[rev-vdW-DF2] CdZnSSe (P-6m2): ρ = 4.576 g/cm^3, average distance from each atom to its closest neighbor = 2.470 Å, a-axis length = 4.133 Å, lattice parameter c = 14.17 Å, average distance from the Cd site to its 3 nearest neighbors = 2.462 Å
[PBEsol] CoNiBr4, sheet: electron work function = 5.67 eV
[PBEsol] Fe2Ni5 (R-3m), +1.5% biaxial strain in the (11-20) plane, other dimensions held: net magnetic moment μ = 1.16 μB per atom
[HSE06] CsCl-type CsBr: calculated bandgap = 5.69 eV [experiment: band gap = 7.3 eV]
[r2SCAN] Ga2Al3Sb5 (I-4m2, #119), under 6 GPa: CBM effective mass = 0.27 m_0
[PET-OMat-S (machine-learned potential)] tetragonal BaO2 (I4/mmm): V/N = 17.3 Å³ per atom [experiment: volume = 16.33 Å³/atom (diffraction)]
[WC] CoNi2Al3 (P4/mmm), +2% biaxial strain in the (001) plane, other dimensions held: electronic density of states near the Fermi level (within about 0.4 eV) = 0.494 states/eV per atom, electron spin polarization in an energy window around EF = 5.88 %, maximum atom-resolved spin moment = 0.428 Bohr magnetons
[r2SCAN] anti-Ruddlesden-Popper Ba4Sb2O, ε_[110] = -1.5%, uniaxial: energy relative to the unstrained structure = 1.772 meV atom⁻¹, longitudinal stress in uniaxial tension (+) or compression (−) = -0.976 GPa
[r2SCAN+SOC] B4Ge (R-3m, #166): electronic density of states near the Fermi level (within about 0.4 eV) = 0.045 states/eV per atom
[PBE] InGaAs2 (P-4m2, #115), with the lattice vectors of InGaP2: calculated minimum direct band gap = 0.331 eV [experiment: unstrained Ga0.5In0.5As (alloy, F-43m): band gap = 0.81 eV]
[HSE03] CoC2N2S2, isolated sheet, +6% in-plane uniaxial strain perpendicular to the shortest lattice vector, other dimensions fixed: maximum atom-resolved spin moment = 0.930 Bohr magnetons
[PBE] TiTaRu2 (Fm-3m, #225): ρ = 11.68 g/cm^3, average distance from each atom to its closest neighbor = 2.710 Å, a-axis length = 6.258 Å, average distance from the Ta site to its 8 nearest neighbors = 2.710 Å
[SevenNet-l3i5 (machine-learned potential)] Mg4SnSiO8 (P3m1, #156): bulk modulus K = 101 GPa
[GFN1-xTB (tight binding)] WMo3S8 (P-6m2, #187), +2% biaxial strain parallel to (0001) (remark: doubtful: it relaxed to a cell whose proportions differ from the given one's by over 8%): CBM effective mass = 0.81 m_0
[PET-MAD-S 1.6 (machine-learned potential)] InGaTe3 (Cm) (remark: doubtful: it relaxed to a cell whose proportions differ from the given one's by over 8%): V/N = 32.5 Å³ per atom
[PBEsol] Ba3ZrTi2O9 (Cmm2, #35), under 7.5 GPa: CBM effective mass = 0.58 m_0
[WC] BaAl4 (I4/mmm, #139), under 4 GPa: electronic density of states near the Fermi level (within about 0.2 eV) = 0.262 states/eV per atom
[PBE] A15 V3As (Pm-3n), +1% biaxial strain in the (110) plane: energy relative to the unstrained structure = 2.787 meV atom⁻¹, mean in-plane normal stress in the tension-positive convention = 3.454 GPa
[PBE] TbRe2Fe10 (Immm, #71): E_f = -0.04 eV/atom
[PBE] Sr2LaIn (Fm-3m, #225): E_f = 0.03 eV/atom
[MACE-MPA-0 (machine-learned potential)] BaZrAl8 (C2/m, #12), ε_[010] = +2.4%, uniaxial: V/N = 20.9 Å³ per atom
[MACE-MPA-0 (machine-learned potential)] Cd4Hg2S3Se3 (P-3m1, #164): E_f = -0.31 eV/atom
[PBE] Pb2FeNbO6 (P4/mmm, #123), -1.2% biaxial strain parallel to (001) (remark: not the ground state): a-axis length = 3.940 Å, lattice parameter c = 8.311 Å, ρ = 8.484 g/cm^3, average distance from each atom to its closest neighbor = 2.119 Å, shortest Pb–X distance (X in the first shell) = 2.681 Å, largest Pb–ligand distance in the first coordination shell = 3.056 Å [experiment: unstrained PbNb0.5Fe0.5O3 (alloy, rhombohedral perovskite, R3m): density = 8.47 g/cm³ (ceramic, 298 K, X-ray density, X-ray diffraction)]
[PBE0] B2NP (R3m, #160), ε_[0001] = +2.4%, uniaxial (remark: doubtful: the step to a band edge, which was taken from another method's bands, may not hold here): calculated minimum direct band gap = 2.738 eV
[LDA] InAlN2 (Cm, #8), ε_[100] = -3%, uniaxial: largest In–ligand distance in the first coordination shell = 2.149 Å, mean ε_trans = 0.871 %
[RPBE] Fe2Ni (Fm-3m): net magnetic moment μ = 2.20 μB per atom
[LDA] SiSn (Cm, #8) (remark: doubtful: it includes the strain energy of another functional's geometry): E_f = 0.13 eV/atom
[revPBE+D3(BJ)] MgZnO2 (P3m1, #156): V/N = 12.0 Å³ per atom
[HSE06@PBE] wurtzite BeO (P63mc, #186), ε_[11-20] = +3%, uniaxial: calculated minimum direct band gap = 9.256 eV [experiment: unstrained BeO (P63mc): band gap = 10.6 eV]
[PBE] ZnSiN2 (P3m1, #156): bulk modulus K = 168 GPa
[r2SCAN] Mg5In (P-62m), +1.6% biaxial strain in the (0001) plane (remark: doubtful): electronic density of states near the Fermi level (within about 0.2 eV) = 0.402 states/eV per atom
[HSE06@PBE] HfS2 (P42/nmc, #137): calculated bandgap = 1.63 eV [experiment: HfS2 (phase not stated): band gap = 1.96 eV (single crystal, 298 K, indirect, E perpendicular to c, optical transmission)]